Computed values

Q: What does rev-vdW-DF2 give for hexagonal Sb₂Si₃S₉ [P6₃/m] (biaxially strained by -2% in the (0001) plane)?
A: The cell volume per atom is 25.0 Å³ per atom.

Task: estimate the SevenNet-0 (machine-learned potential) result for orthorhombic YPd₂Zn [Pmma].
Answer: cell volume per atom 19.1 Å³ per atom

Task: estimate the rev-vdW-DF2 result for trigonal MoPt₃Se₅Te₃ [P3m1].
Answer: cell volume per atom 22.4 Å³ per atom

Q: What does PET-OMat-S (machine-learned potential) give for HgS [P3m1]?
A: The cell volume per atom is 27.0 Å³ per atom.
As measured, HgS (F-43m) has a volume of 25.05 Å³/atom (diffraction).

Q: What does SevenNet-l3i5 (machine-learned potential) give for monoclinic Mg₂WN₃ [C2/c]?
A: The cell volume per atom is 12.0 Å³ per atom.

Q: What does r²SCAN give for Pb3SrTa2O9 [P-3m1]?
A: The cell volume per atom is 15.8 Å³ per atom.

Q: What does mBEEF give for Sr2Pd4As3 [I-4m2] (at 4 GPa)?
A: The cell volume per atom is 19.8 Å³ per atom.

Task: estimate the r²SCAN result for cubic ZnPd₂In [Fm3̄m].
Answer: cell volume per atom 15.8 Å³ per atom

Q: What does r²SCAN give for orthorhombic KAlZr₂O₆ [Pmmm]?
A: The cell volume per atom is 14.4 Å³ per atom.

Task: estimate the SevenNet-0 (machine-learned potential) result for orthorhombic Ta₆AlGa [Amm2] (remark: doubtful: it relaxed to a cell whose proportions differ from the given one's by over 8%).
Answer: cell volume per atom 17.5 Å³ per atom

Q: What does MACE-MPA-0 (machine-learned potential) give for Y6Ga2N [Fm-3m]?
A: The cell volume per atom is 24.2 Å³ per atom.

Q: What does LDA give for tetragonal Zr₂GeAsTe₂ [P4̄m2]?
A: The cell volume per atom is 20.7 Å³ per atom.

Q: What does MACE-MPA-0 (machine-learned potential) give for tetragonal Ti₈MoWIr₆ [I4/mmm]?
A: The cell volume per atom is 15.2 Å³ per atom.

Task: estimate the PBEsol result for rhombohedral RuNi₂Ge₄ [R3̄m].
Answer: cell volume per atom 14.8 Å³ per atom

Q: What does HSE06 give for ScPd6Ge2 [P-62m]?
A: The cell volume per atom is 15.4 Å³ per atom.

Q: What does rev-vdW-DF2 give for InB4N2P3 [R3m]?
A: The cell volume per atom is 11.3 Å³ per atom.

Task: estimate the r²SCAN result for ZnTe [P6422] (at 6 GPa).
Answer: cell volume per atom 23.7 Å³ per atom
When ZnTe (F-43m) at ambient pressure is measured, the volume is 28.22 Å³/atom (diffraction).

Task: estimate the PBEsol result for HgZnO2 [R-3m] (-2.4% biaxial strain in the (10-10) plane) (remark: doubtful: a label or description may not fit the structure that was computed).
Answer: cell volume per atom 12.9 Å³ per atom

Task: estimate the PBEsol result for MnCoGe [P63/mmc] (-2.25% uniaxial strain along [11-20]).
Answer: cell volume per atom 11.6 Å³ per atom

Task: estimate the PBEsol result for WC [F-43m].
Answer: cell volume per atom 12.7 Å³ per atom
Measurements on WC (P-6m2) find a volume of 10.38 Å³/atom (diffraction).

Task: estimate the GFN1-xTB (tight binding) result for tetragonal Si₅C₃ [P4̄m2].
Answer: cell volume per atom 14.3 Å³ per atom

Task: estimate the SevenNet-0 (machine-learned potential) result for tetragonal Y₆Ga₂CN [P4/mmm].
Answer: cell volume per atom 22.5 Å³ per atom

Q: What does r²SCAN give for Mg2ZnAl [P63/mmc]?
A: The cell volume per atom is 18.9 Å³ per atom.

Task: estimate the r²SCAN result for tetragonal LaCoPbN [P4/nmm].
Answer: cell volume per atom 19.4 Å³ per atom

Q: What does revTPSS give for hexagonal SrHgAs [P6̄m2]?
A: The cell volume per atom is 27.2 Å³ per atom.

Task: estimate the SevenNet-0 (machine-learned potential) result for monoclinic InAl₇As₇P [Cm] (biaxially strained by -1.5% in the (100) plane).
Answer: cell volume per atom 23.3 Å³ per atom

Task: estimate the LDA result for CoRu2Cu [P4/mmm].
Answer: cell volume per atom 11.9 Å³ per atom

Q: What does r²SCAN give for orthorhombic Ni₂Ge₃Si [Aem2] (at 3 gigapascals)?
A: The cell volume per atom is 14.0 Å³ per atom.

Q: What does PBEsol give for monoclinic Ba₃Ga₄Sn₂ [C2/m]?
A: The cell volume per atom is 30.0 Å³ per atom.

Q: What does r²SCAN give for Ga3Al3N4P2 [P3m1] (-3% uniaxial strain along [11-20])?
A: The cell volume per atom is 13.3 Å³ per atom.

Task: estimate the PET-MAD-S 1.6 (machine-learned potential) result for Cr [Im-3m] (-0.5% biaxial strain in the (001) plane).
Answer: cell volume per atom 11.3 Å³ per atom
Experimentally, unstrained Cr (Im-3m) has a volume of 11.99 Å³/atom (diffraction).

Task: estimate the PBEsol result for tetragonal Cs₂TaOBr₅ [I4mm] (at 3 gigapascals).
Answer: cell volume per atom 28.3 Å³ per atom